With GGA-PBEsol, we obtain for Sr2Cr3As2O2 (space group I4/mmm) (spins alternating (100) planes) a density of states N(E) averaged over approximately E_F ± 0.4 eV of 0.517 states/eV per atom and an energy referenced to the state obtained from a ferromagnetic (FM) initial guess of -129.0 meV per Cr atom.
With SOGGA11, we obtain for Al2NP (space group Pmn21) a formation enthalpy of -0.8 eV/atom.
Calculations on tetragonal YPt2P2 (space group No. 129) with SevenNet-l3i5 (machine-learned potential) yield an atomic volume of 17 Å³/atom.
With r²SCAN, we obtain for monoclinic BaZrTiO5 (space group No. 15) an E_onset (α = 10 μm⁻¹) of 4.619 eV, a 589 nm reflectivity of 12.47 %, a refractive index n (λ = 589 nm) of 2.092, an extinction coefficient k at 589 nm of 0.000, a refractive index n (λ = 193 nm) of 2.387 and an extinction coefficient k at 193 nm of 0.978.
Calculations on monoclinic GaHfZr2N4 (space group No. 10) with r²SCAN yield a compression modulus of 247 GPa.
With rSCAN, we obtain for hexagonal Zr3O (space group No. 182) (at 20 GPa) a density of states N(E) averaged over approximately E_F ± 0.2 eV of 0.543 states/eV per atom.
Calculations on tetragonal ordered Pd4Te0.5S0.5 (space group No. 81) ([110], [001] shear strain component = +3%) with HSE06 yield a density of states N(E) averaged over approximately E_F ± 0.2 eV of 0.340 states/eV per atom, a strain energy of 1.767 meV/atom and a shearing stress (τ) of 1.167 GPa.
With WC, we obtain for Ag4SbBi (space group F-43m) a formation enthalpy of 0.1 eV/atom.
With PET-OMAD-S (machine-learned potential), we obtain for B19 WIr an atomic volume of 15 Å³/atom. Experimentally, it has a volume of 14.78 Å³/atom (diffraction).
With r2SCANh, we obtain for cubic ordered RbMg0.5Cd0.5F3 (space group No. 225) a theoretical bandgap energy of 6.9 eV.
Calculations on tetragonal Mn2Cu9Sb (space group No. 123) with r²SCAN yield a density of states N(E) averaged over approximately E_F ± 0.4 eV of 0.349 states/eV per atom, a spin polarisation near the Fermi level of -32.78 % and a highest spin magnetic moment among all atomic sites of 4.004 μB.
With HSE06, we obtain for trigonal Li2AgF3 (space group No. 164) (at 4.5 GPa) a theoretical direct band gap of 4.396 eV, a harmonic average of the effective mass of holes over crystal directions of 2.542 m_e and a median ħω of optical transitions of 13.72 eV.
Calculations on trigonal Fe3CoPdMn (space group No. 156) with GGA-PBEsol yield a density of states N(E) averaged over approximately E_F ± 0.2 eV of 1.230 states/eV per atom, a spin polarisation near the Fermi level of -11.36 %, a highest spin magnetic moment among all atomic sites of 2.954 μB, a magnetocrystalline anisotropy energy E_MCA (positive favors an easy axis) of -0.116 meV/atom, a MAE per unit volume (positive for easy-axis anisotropy) of -1.558 MJ/m³ and a μ_orb of the most magnetic element of 0.012 μB.
Calculations on trigonal ordered CuCNTe0.5Se0.5 (space group No. 156) with SevenNet-l3i5 (machine-learned potential) (remark: without LO-TO splitting) yield a maximum zone-center phonon frequency (no LO-TO splitting) of 2193 cm^-1.
With vdW-DF2, we obtain for tetragonal BaMnNiP2 (space group No. 119) ([001], [100] shear strain component = +3%) a density of states N(E) averaged over approximately E_F ± 0.2 eV of 0.663 states/eV per atom, a strain energy of 2.003 meV/atom and a shearing stress (τ) of 1.071 GPa.
With r2SCAN+rVV10, we obtain for trigonal Nb3Al2Mo4 (space group No. 164) a density of states N(E) averaged over approximately E_F ± 0.2 eV of 0.588 states/eV per atom.
Calculations on tetragonal CoNi2Ge (space group No. 123) with SevenNet-l3i5 (machine-learned potential) yield a formation enthalpy of -0.2 eV/atom.
Calculations on monoclinic Zr4Pd3Au (space group No. 6) with WC yield a density of states N(E) averaged over approximately E_F ± 0.2 eV of 0.994 states/eV per atom.
Calculations on cubic UNi5 (space group No. 216) ((111) biaxial strain, ε = +1.5%) with r²SCAN yield a lowest Γ-point phonon frequency excluding acoustic modes (imaginary reported as negative) of 87.20 cm^-1.
With GGA-PBEsol, we obtain for trigonal Ag2CrO2 (space group No. 164) (uud state) (remark: doubtful) a relative energy (ferromagnetic start = 0) of 18.89 meV per Cr atom.
With GGA-PBEsol, we obtain for rhombohedral PtNi (space group No. 166) an atomic volume of 13 Å³/atom.
With r²SCAN, we obtain for cubic HfCoPdIn (space group No. 215) (remark: doubtful) a net magnetic moment μ of 0.4 Bohr magnetons per atom.
Calculations on tetragonal Rh4LiGaGe2 (space group No. 123) (in the unit cell of Co4LiGaGe2) with SCAN yield a density of states N(E) averaged over approximately E_F ± 0.2 eV of 0.287 states/eV per atom.
With rev-vdW-DF2, we obtain for monoclinic CuSiS2Se (space group No. 12) a density of states N(E) averaged over approximately E_F ± 0.2 eV of 0.581 states/eV per atom.
With r²SCAN, we obtain for orthorhombic FePtPd3Ir3 (space group No. 25) (spin-parallel state) a net magnetic moment μ of 0.5 Bohr magnetons per atom.
With GGA-PBEsol, we obtain for tetragonal ZrSnSi2O8 (space group No. 82) (+3% (001) biaxial strain, out-of-plane dimension fixed) a theoretical bandgap energy of 2.3 eV.
With HSE06, we obtain for NbTa4PtAl2 (space group Pm) (remark: doubtful) a density of states N(E) averaged over approximately E_F ± 0.2 eV of 0.393 states/eV per atom.
Calculations on rhombohedral ordered In0.5Al0.5Sb (space group No. 160) ((0001) biaxial strain, ε = -1%) with PET-OMAD-S (machine-learned potential) (remark: without LO-TO splitting) yield a maximum zone-center phonon frequency (no LO-TO splitting) of 306 cm^-1.
Calculations on Li6Ba4TaNbN8 (space group C2) with HSE06 yield an E_onset (α = 10 μm⁻¹) of 3.817 eV, a 589 nm reflectivity of 18.80 %, a refractive index n (λ = 589 nm) of 2.531, an extinction coefficient k at 589 nm of 0.000, a refractive index n (λ = 193 nm) of 2.577 and an extinction coefficient k at 193 nm of 1.797.
Calculations on tetragonal WSb2 (space group No. 140) with SevenNet-l3i5 (machine-learned potential) yield an atomic volume of 21 Å³/atom.
With GGA-PBEsol, we obtain for orthorhombic Co4Pt3 (space group No. 44) a density of states N(E) averaged over approximately E_F ± 0.2 eV of 1.044 states/eV per atom, a spin polarisation near the Fermi level of -59.32 % and a highest spin magnetic moment among all atomic sites of 1.813 μB.
Calculations on B2 TiNi (space group No. 221) with r²SCAN yield a theoretical bandgap energy of 0.0 eV. As measured, it has a band gap of 0 eV (austenite, metallic, no gap).